First-principles data

Task: estimate the GW (G0W0@PBE) result for Al2 Ga1 P3 (P3m1, #156) (uniaxially strained by -0.8% along [0001]).
Answer: calculated minimum direct energy gap 2.865 eV

Task: estimate the mBEEF result for Ga3 S1 Se2 (P3m1, #156) (pressure: 4 GPa).
Answer: calculated minimum direct energy gap 1.620 eV

Task: estimate the TPSS result for Rb2O8IBr (I-4m2).
Answer: calculated minimum direct energy gap 2.831 eV

Q: What does DFT (LDA) give for C7H7N5O2S (P-1, #2) (pressure: 1.5 GPa)?
A: The calculated minimum direct energy gap is 3.524 eV.

Task: estimate the HSE06@PBE result for ordered Mg0.5Zn0.5O (Cm, #8) ((001) plane strained biaxially by -0.8%).
Answer: calculated minimum direct energy gap 3.661 eV
When Mg0.5Zn0.5O (alloy, P63mc) is measured, the band gap is 4.5 eV (film).

Q: What does DFT-PBEsol give for Sn2Nb2O7 (C2/m)?
A: The calculated minimum direct energy gap is 1.674 eV.

Task: estimate the HSE06+D3 result for S2 Sn1 (P21/c, #14) (-3% (100) biaxial strain, out-of-plane dimension fixed).
Answer: calculated minimum direct energy gap 3.015 eV, energy difference ΔE with respect to the unstrained lattice 6.749 meV atom⁻¹ and average of the two in-plane principal stresses (tension taken as positive) -1.228 GPa
Experiment gives unstrained S2 Sn1 (P-3m1) a smallest direct gap of 2.88 eV (optical measurement).

Q: What does DFT-r2SCAN give for Hf2 Se8 Si1 Zr1 (P-42m, #111)?
A: The calculated minimum direct energy gap is 0.582 eV.

Task: estimate the r2SCAN+rVV10 result for C7H11NO4 (P21).
Answer: calculated minimum direct energy gap 5.079 eV

Task: estimate the B3LYP result for CuBi3O6 (P2/m).
Answer: calculated minimum direct energy gap 1.921 eV

Task: estimate the mTASK result for WSe2 (P-6m2) (+3.6% shear strain between [11-20] and [1-100]).
Answer: calculated minimum direct energy gap 1.710 eV
In the lab, unstrained WSe2 (2H, P63/mmc) shows a smallest direct gap of 1.78 eV (single crystal, 117 K, A exciton series limit, n = 2 to 5, thickness above 200 nm, exciton absorption series).

Q: What does mBJ give for Pb2SnSTe2 (I4/mmm)?
A: The calculated minimum direct energy gap is 0.614 eV.

Q: What does B3PW91 give for Ga4Al4Se7S (P3m1) (at 3 GPa)?
A: The calculated minimum direct energy gap is 2.420 eV.

Task: estimate the DFT-HSE06 result for PdS6Br2 (P-1) (+0.5% uniaxial strain along [001]).
Answer: calculated minimum direct energy gap 1.957 eV

Task: estimate the rSCAN result for Ag2 S2 Si1 Te2 Zn1 (C2, #5).
Answer: calculated minimum direct energy gap 1.098 eV

Task: estimate the DFT (LDA) result for As1 S2 (C2/m, #12).
Answer: calculated minimum direct energy gap 0.834 eV